Simulation summary

In the lab, CuInTe2 (I-42d) shows a band gap of 1.06 eV. According to HSE06, copper indium telluride (CuInTe2) in I-42d has a theoretical minimum direct band gap of 1.038 eV.